| compound | space group | case | theory | remark | result | measured |
|---|---|---|---|---|---|---|
| MgSc$_5$Cu$_3$Ni$_3$ | Imm2 | - | PET-OMat-S (machine-learned potential) | - | formation energy per atom -0.36 eV per atom | - |
| AuAsO$_4$ | C2/c | - | HSE | - | atomic volume 16.0 Å³/atom | - |
| Co$_2$TeO$_3$Cl$_2$ | P2$_1$/m | isolated sheet, layer count 2 | HSE | - | calculated E$_{gap}$ 3.24 eV | - |
| TiNbCN | C2/m | (0 0 1) face, t$_{film}$ = 15.5 Å | HSE | - | near-Fermi-level density of states (DOS, window half-width ≈ 0.2 eV) 0.287 states/eV per atom | - |
| ordered GaP$_{0.125}$As$_{0.5}$Sb$_{0.375}$ | Cm | neutral Sb-on-As antisite defect (site 2 of 4), 32-atom simulation cell | CAM-B3LYP+SOC | - | calculated max. energy gap near E$_F$ 2.966 eV; calculated ε(lowest unoccupied) − ε(highest occupied) 2.966 eV | - |
| gallium (Ga) | Cmcm | (1 1 0) face, t$_{film}$ = 7.9 Å | GGA-PBEsol | - | near-Fermi-level density of states (DOS, window half-width ≈ 0.4 eV) 0.357 states/eV per atom | - |
| wurtzite-stannite Cu$_2$HgSiS$_4$ | - | Co substituting for Hg, 1 out of 4 | GGA-PBEsol | - | calculated max. energy gap near E$_F$ 0.289 eV; calculated ε(lowest unoccupied) − ε(highest occupied) 0.289 eV | - |
| Ca$_2$Pt$_3$Cu | R$\bar{3}$m | - | HSE | - | near-Fermi-level density of states (DOS, window half-width ≈ 0.4 eV) 0.392 states/eV per atom | - |
| ordered In$_{0.2}$Ga$_{0.8}$Sb | Imm2 | (1 0 0) face, t$_{film}$ = 8.8 Å | r²SCAN | - | γ$_{surf}$ 0.53 J/m2 | - |
| thortveitite-type scandium disilicate | - | In substituting for Si, 1 out of 8 | r²SCAN | - | substitution energy E$_{sub}$ 7.19 eV | - |
| InAl$_5$Sb$_6$ | Pm | Sn substituting for Sb (site 6 of 6), 1 out of 12 | GGA-PBEsol | - | substitution energy E$_{sub}$ 0.98 eV | - |
| CoAs2O6 | P-31m | (10-11) surface, 12.1 Å film | GGA-PBEsol | not the ground state | net magnetization 0.33 Bohr magnetons per atom | - |
| ordered W$_{0.6}$Mo$_{0.4}$Ge$_{0.2}$Si$_{1.8}$ | Fmm2 | neutral W-site vacancy (next to 10 Si), 45-site supercell, all Δμ = 0 relative to the elemental phases | GGA-PBEsol | - | defect formation energy 3.35 eV | - |
| rubidium aluminate (RbAlO$_2$) | I$\bar{4}$2d | (1 1 0) face, t$_{film}$ = 4.0 Å | HSE12s | - | calculated E$_{gap}$ 4.06 eV | - |
| D03 Fe$_3$Ge | - | - | HSE | - | near-Fermi-level density of states (DOS, window half-width ≈ 0.4 eV) 0.584 states/eV per atom; spin polarization around the Fermi energy -64.08 %; maximum atom-resolved spin moment 3.060 μB | Fe3Ge (Pm-3m): ordered moment 2.2 μB (for Fe, magnetization and Mossbauer spectroscopy) |
| HfMoN2 | P-6m2 | (11-20) surface, 5.9 Å film | r²SCAN | - | γ$_{surf}$ 2.39 J/m2 | - |
| ScHfRhCo | F$\bar{4}$3m | (1 1 0) face, t$_{film}$ = 6.7 Å | optB86b-vdW | doubtful | near-Fermi-level density of states (DOS, window half-width ≈ 0.2 eV) 0.702 states/eV per atom | - |
| L12 Pt3Ag | Pm-3m | Li substituting for Pt, 1 in 24 | r²SCAN | - | length of lattice vector a 3.962 angstrom; mean distance between the dopant and its 12 nearest neighbours 2.776 angstrom; volume change per atom -0.412 % | - |
| Cu$_3$In | P6$_3$/mmc | - | r²SCAN | - | length of lattice vector a 5.483 angstrom; c-axis lattice parameter 4.273 angstrom; D$_{calc}$ 9.119 g/cm3; mean nearest-neighbour (NN) spacing 2.600 angstrom; Cu–neighbour distance averaged over the 12 closest atoms 2.691 angstrom | - |
| ordered CdSe$_{0.875}$Te$_{0.125}$ | Pm | neutral Se self-interstitial, 32-atom simulation cell | HSE | - | calculated max. energy gap near E$_F$ 1.178 eV; calculated ε(lowest unoccupied) − ε(highest occupied) 1.178 eV | - |
| TiMo$_3$ | Cmmm | (0 1 0) face, t$_{film}$ = 9.0 Å | GGA-PBEsol | - | electron work function 4.66 eV | - |
| Nb$_4$Co$_3$Ni$_3$Al$_2$ | Pm | - | optB88-vdW | doubtful: it includes the strain energy of another functional's geometry | formation energy per atom -0.33 eV per atom | - |
| Hf$_2$NbTe$_6$ | C2/m | isolated sheet, layer count 2 | HSE06+D3(BJ) | - | near-Fermi-level density of states (DOS, window half-width ≈ 0.2 eV) 0.372 states/eV per atom | - |
| KLi2SbSe4 | I-42m | Br substituting for Se, 1 in 16 | r²SCAN | - | substitution energy E$_{sub}$ -0.36 eV | - |
| cadmium(II) oxide (CdO) | - | film, in (110) orientation,, approx. thickness 11 Å, Zn instead of the outermost Cd | r²SCAN | - | VBM depth below vacuum 5.92 eV | - |
| Pd$_3$Cu$_3$In$_2$ | Pmmm | Ag substituting for Pd (site 2 of 3), 1 out of 12 | SevenNet-l3i5 (machine-learned potential) | - | substitution energy E$_{sub}$ 0.90 eV | - |
| KNa$_2$SbCl$_6$ | R3 | neutral K self-interstitial, 30-atom simulation cell | DSH | - | calculated ε(lowest unoccupied) − ε(highest occupied) 3.291 eV; total magnetic moment per cell 1 μB; maximum atom-resolved spin moment 0.424 μB | - |
| Pt$_6$TeSe$_5$ | R32 | - | r²SCAN | doubtful: the cell and its end members may not have kept one structure | energy relative to the composition-weighted average of PtTe and PtSe in their P63/mmc forms -0.609 meV/atom | - |
| RuSn$_2$ | I4/mcm | (1 0 0) face, t$_{film}$ = 6.4 Å | r²SCAN | - | electron work function 4.06 eV | - |
| K2S2O5 | P21/m | - | HSE | - | length of lattice vector a 6.996 angstrom; lattice parameter b 6.196 angstrom; c-axis lattice parameter 7.715 angstrom | a = 6.921, b = 6.16, c = 7.537 Å (single crystal, 298 K, single-crystal X-ray diffraction, on the paper's own axes) |
| Li$_2$BF$_5$ | I4$_1$/amd | - | DFT-LDA | - | calculated max. energy gap near E$_F$ 7.564 eV; calculated ε(lowest unoccupied) − ε(highest occupied) 7.564 eV | - |
| Au$_5$Ag$_4$Ge | P4/mmm | (1 0 1) face, t$_{film}$ = 5.7 Å | MS-B86bl | doubtful: it includes the strain energy of another functional's geometry | γ$_{surf}$ 0.73 J/m2 | - |